Ni3MgO4 (space group Pm-3n) by rigid-ion Morse (force field) (remark: without LO-TO splitting) => highest zone-center phonon frequency 768 cm-1
SrTl (space group Pm-3m), under biaxial strain of -1.2% in the (001) plane by DFT (PBEsol) (remark: without LO-TO splitting) => highest zone-center phonon frequency 95 cm-1
PtAs2 (space group Pnnm) by PET-OMat-S (machine-learned potential) (remark: without LO-TO splitting) => highest zone-center phonon frequency 267 cm-1
TiSiC2 (space group P63mc), at 4 GPa by DFT (PBE) (remark: without LO-TO splitting) => highest zone-center phonon frequency 799 cm-1
Mg2SSe (space group P3m1) by DFT (PBE) (remark: without LO-TO splitting) => highest zone-center phonon frequency 365 cm-1
GeSiO4 (space group I41md) by DFT (PBEsol) (remark: without LO-TO splitting) => highest zone-center phonon frequency 879 cm-1
K2ScTa2O8 (space group P4/mmm) by MACE-MPA-0 (machine-learned potential) (remark: without LO-TO splitting) => highest zone-center phonon frequency 837 cm-1
α-BeCl2 (space group Ibam) by r2SCAN+D3(BJ) (remark: without LO-TO splitting) => highest zone-center phonon frequency 696 cm-1
pyrite-type PdSb2 by PET-MAD-S 1.6 (machine-learned potential) (remark: without LO-TO splitting) => highest zone-center phonon frequency 181 cm-1
Ga7P4As2Sb (space group R3m) by PET-OMAD-S+D3(BJ) (machine-learned potential) (remark: without LO-TO splitting) => highest zone-center phonon frequency 376 cm-1
Mg2SiO4 (space group Fd-3m) by r2SCAN+D4 (remark: without LO-TO splitting) => highest zone-center phonon frequency 838 cm-1; vs experiment: highest zone-centre phonon 834 cm⁻¹ (Raman)
C11b TaNi2 by PET-MAD-S 1.6 (machine-learned potential) (remark: without LO-TO splitting) => highest zone-center phonon frequency 268 cm-1
NiO, two-dimensional crystal, biaxial strain ε_∥ = +1% by rigid-ion Morse (force field) (remark: without LO-TO splitting) => highest zone-center phonon frequency 503 cm-1
Ga3AlAs4 (space group P3m1) by SevenNet-0+D3(BJ) (machine-learned potential) (remark: without LO-TO splitting) => highest zone-center phonon frequency 311 cm-1
YScN2 (space group P4/mmm), uniaxially strained by +0.8% along [110] by PET-MAD-S 1.6 (machine-learned potential) (remark: without LO-TO splitting) => highest zone-center phonon frequency 516 cm-1
Lu (space group P63/mmc) by DFT (r2SCAN) (remark: without LO-TO splitting) => highest zone-center phonon frequency 130 cm-1